First-principles data

CrVW3N5 (No. 160) was studied in r2SCAN (remark: not the ground state), where its density of states within about 0.2 eV of the Fermi level equals 0.498 states/eV per atom, its spin polarisation near the Fermi level equals 35.08 % and its largest spin moment on one atom equals 2.797 μB. Within r2SCAN, Pt4Ru4Mo4W3Ta (No. 71) (-3% biaxial strain in the (001) plane) (remark: doubtful) is found to have an energy relative to the unstrained cell of 46.16 meV/atom. Ag2MgGeTe4 (No. 40) was studied in AM05 (remark: doubtful: it includes the strain energy of another functional's geometry), where its energy relative to the I-42m order equals -2.266 meV/atom. La2MgBaO5 (No. 71) was studied in rSCAN, where its calculated band gap equals 3.03 eV. Cs2TiF2Cl4 (C2/m) was studied in HSEsol, where its calculated band gap equals 3.51 eV. Zr2SrBaO6 (No. 25) was studied in r2SCAN, where its calculated band gap equals 3.79 eV. BiTe (No. 225) was studied in vdW-DF3-opt2, where its volume equals 33.5 Å³/atom. In the lab, it shows a volume of 33.85 Å³/atom (diffraction). RhPdBaGe2 (No. 22) (at 1 GPa) was studied in r2SCAN, where its longest distance from Pd to its first shell of neighbours equals 2.508 Å and its change in volume equals -1.738 %.